Zr2W2S5Se3 in #156 by rev-vdW-DF2 (remark: doubtful: it includes the strain energy of another functional's geometry) => formation energy -1.04 eV per atom
IrLaGe3 in #107 by LDA (VWN) => density of states within about 0.2 eV of the Fermi level 0.318 states/eV per atom
MgGeNAs in #156 by HSE06 hybrid DFT => calculated band gap 1.64 eV
CrFeNi2P2 in P-62m by DFT (PBEsol) => magnetic moment 0.53 μB per atom
AlIn2Sc2N5 in #107, ε = +2.4% along [001], all other strain components zero by DFT (PBE) => calculated band gap 0.20 eV
B1 PbS by PET-OMat-S (machine-learned potential) => bulk modulus 49 GPa; vs experiment: bulk modulus = 58.6 GPa (galena, 298 K, adiabatic, from single-crystal constants)
SiO2 in #180 by PBE+D3 => volume 13.9 Å³ per atom; vs experiment: volume = 13.23 Å³/atom (diffraction)
Mg3PAs in #25, under biaxial strain of +3% in the (001) plane by GW (G₀W₀@PBE) => calculated smallest direct gap 1.805 eV
rocksalt SiC in #225 by PBE+D3 => formation energy 0.45 eV per atom; vs experiment: SiC (β, cubic, F-43m): formation enthalpy = -65.3 kJ/mol (298 K)
Ga3In2PSb4 in #160 by DFT (PBE) => volume 30.7 Å³ per atom
PtSn3Se8 in #164, under biaxial strain of +0.8% in the (0001) plane by rev-vdW-DF2 => volume 24.8 Å³ per atom
wurtzite InSb by DFT (PBEsol) => energy relative to the zinc blende structure 9.68 meV/atom
RbNaH4N2 in Pm, at 3 GPa by PET-OMat-S (machine-learned potential) => volume 12.3 Å³ per atom
Sn4S3Se5 in #8, under biaxial strain of -1% in the (100) plane by PBE+D3(BJ) => lattice constant a 24.87 Å, lattice constant b 3.741 Å, lattice constant c 6.467 Å, density 5.511 g/cm³, mean distance to the nearest neighbour 2.638 Å, shortest distance from Sn to its first shell of neighbours 2.586 Å
SnFeCa in #44 by DFT (PBE) => magnetic moment 0.30 μB per atom
HfSi5C6 in #156 by DFT (PBE) (remark: without LO-TO splitting) => highest zone-center phonon 885 cm⁻¹